Calculated properties

copper(II) sulphide (space group Fm-3m, no. 225); WC (remark: doubtful: it includes the strain energy of another functional's geometry); formation enthalpy -0.16 eV/atom; vs lab value: CuS (P63/mmc): formation enthalpy = -53.1 kJ/mol (298 K)
trigonal elemental selenium (space group P3_221, no. 154), +1.6% (0001) biaxial strain; r2SCAN+D3(BJ); V/N 27.3 Å^3/atom; vs lab value: unstrained Se (P3121): volume = 27.26 Å³/atom (diffraction)
ordered ZrBr2.5Cl1.5 (space group P1, no. 1); PBE0@PBE; calculated band-gap energy 4.98 eV
Al2O3 (space group R3m), +1.5% biaxial strain in the (0001) plane; r²SCAN; calculated lowest direct bandgap 4.774 eV; vs lab value: unstrained Al2O3 (α, R-3c): band gap = 8.8 eV (300 K)
CsAuCuCl3 (space group Ama2, no. 40), -0.8% uniaxial deformation along [100]; PBE; largest Cu–ligand distance in the first coordination shell 2.264 angstrom; average Poisson strain 0.180 %
tantalum trialuminide (space group Pm-3m, no. 221); PBE; D_calc 6.804 g cm⁻³; mean NN distance 2.827 angstrom; lattice constant a 3.998 angstrom; average nearest-neighbor distance at the 12-coordinate Al site 2.827 angstrom; vs lab value: TaAl3 (I4/mmm): density = 7.02 g/cm³ (given as specific gravity)
4H-germanium (space group P6_3/mmc, no. 194), initial structure: P63/mmc; MACE-MPA-0 (machine-learned potential); V/N 23.5 Å^3/atom; vs lab value: Ge (Fd-3m): volume = 22.64 Å³/atom (298 K, diffraction)
EuPdCdZn (space group F-43m, no. 216); PBEsol; V/N 19.9 Å^3/atom
ordered In0.5Al0.5P (space group P3m1, no. 156), +1% (0001) biaxial strain; GLLB-SC; calculated lowest direct bandgap 2.367 eV; vs lab value: In0.5Al0.5P (alloy, F-43m): smallest direct gap = 2.61 eV (film, 6e+17 carriers per cm³, p-type cladding layer in laser structure, photoreflectance)
Hf2Cr3CN4 (space group R-3m, no. 166); LDA (remark: doubtful: it includes the strain energy of another functional's geometry); formation enthalpy -1.14 eV/atom
Y3Si2F (space group P-4m2); PBEsol; V/N 22.7 Å^3/atom
rhombohedral Ba2BiTaO6; HSE06; calculated band-gap energy 3.65 eV; vs lab value: Ba2BiTaO6 (R-3): band gap = 3.2 eV (film, 40 nm, optical absorption)